With PBEsol, we obtain for PtSiS (space group P213) a volume of 16 Å³/atom.
Calculations on Al₃BBeNiO₈ (space group Pmc2₁, orthorhombic) with r2SCAN+U yield a volume of 8 Å³/atom.
Calculations on Hf3Zn2N (space group Fd-3m) with r2SCAN yield a volume of 18 Å³/atom.
Calculations on AlCoFe₆Ti₄ (space group P3̄m1, trigonal) with r2SCAN yield a volume of 13 Å³/atom.
With r2SCAN, we obtain for GeHf₂O₈Sn (space group I4̄2m, tetragonal) a volume of 11 Å³/atom.
Calculations on Ba₈Cu₁₂O₂₅Y₄ (space group Pmmm, orthorhombic) with r2SCAN yield a volume of 14 Å³/atom.
With PBEsol, we obtain for Al₈Ni₆Pt₄TiZn (space group I4/mmm, tetragonal) a volume of 13 Å³/atom.
Calculations on C2S (space group Pna2₁, orthorhombic) with r2SCAN yield a volume of 13 Å³/atom. Measurements on Ca2SiO4 (P21/c) find a volume of 12.36 Å³/atom (diffraction).
Calculations on LaMg₂Si₂ (space group P4/mmm, tetragonal) with r2SCAN yield a volume of 22 Å³/atom.
Calculations on 4H-gallium(III) arsenide with r2SCAN yield a volume of 23 Å³/atom. Measurements on GaAs (F-43m) find a volume of 22.59 Å³/atom (diffraction).
Calculations on B₃GaMoTa (space group Cmcm, orthorhombic) with r2SCAN yield a volume of 10 Å³/atom.
Calculations on Bi₄Nb₁₁O₃₆Ru (space group P1̄, triclinic) with r2SCAN yield a volume of 13 Å³/atom.
With PBEsol, we obtain for Hf₂Sb (space group I4/mmm, tetragonal) a volume of 21 Å³/atom.
With r2SCAN, we obtain for CdS₄Zn₃ (space group I4̄2m, tetragonal) a volume of 21 Å³/atom.
Calculations on Cs2BaSc9Hf6N18 (space group P-31m) with r2SCAN yield a volume of 13 Å³/atom.
Calculations on CeNi₃ (space group Immm, orthorhombic) with r2SCAN yield a volume of 15 Å³/atom. Experimentally, CeNi3 (P63/mmc) has a volume of 14.80 Å³/atom (diffraction).
Calculations on Cu5In2Al3O10 (space group C2/m) with HSE06 yield a volume of 11 Å³/atom.
With r2SCAN, we obtain for Li13W15N28 (space group P-3) a volume of 10 Å³/atom.
Calculations on zinc (space group P6₃/mmc, hexagonal) with r2SCAN yield a volume of 15 Å³/atom.
Calculations on Fe3CoRh4 (space group Im-3m) with r2SCAN yield a volume of 13 Å³/atom.
With r2SCAN, we obtain for As₂Cd₂Sr (space group P3̄m1, trigonal) a volume of 26 Å³/atom.
With r2SCAN, we obtain for Al₂Cu₂Ru (space group I4/mmm, tetragonal) a volume of 13 Å³/atom.
With r2SCAN+rVV10, we obtain for Bi₂GePtRh₂ (space group P6₃/mmc, hexagonal) a volume of 20 Å³/atom.
With r2SCAN, we obtain for Rh7In3Sn6 (space group P-31m) a volume of 18 Å³/atom.
With r2SCAN, we obtain for LaPtThN3 (space group P-1) a volume of 16 Å³/atom.
With PBEsol, we obtain for O₃₆SiZr₃₆ (space group Cm, monoclinic) a volume of 13 Å³/atom.
With r2SCAN, we obtain for AlBeEr (space group P6₃mc, hexagonal) a volume of 18 Å³/atom.
Calculations on NiO₁₄Re₂TeZn₂ (space group P3̄, trigonal) with r2SCAN+rVV10 yield a volume of 13 Å³/atom.
With r2SCAN, we obtain for indium monotelluride (space group C2/m, monoclinic) a volume of 38 Å³/atom. Experiment gives InTe (Fm-3m) a volume of 29.22 Å³/atom (diffraction).
Calculations on Os₃SiTi₂ (space group Cmmm, orthorhombic) with PBEsol yield a volume of 14 Å³/atom.
With r2SCAN, we obtain for As₆CaO₂₄Th₄ (space group P1, triclinic) a volume of 15 Å³/atom.
With r2SCAN, we obtain for CoSeTe (space group Pca2₁, orthorhombic) a volume of 19 Å³/atom.